zincblende copper monobromide; r²SCAN; volume per atom 22.6 Å^3/atom [expt.: volume 23.03 Å³/atom (diffraction)]
Cs3Bi2Br9 (P-3m1); HSE; volume per atom 41.2 Å^3/atom [expt.: volume 38.79 Å³/atom (diffraction)]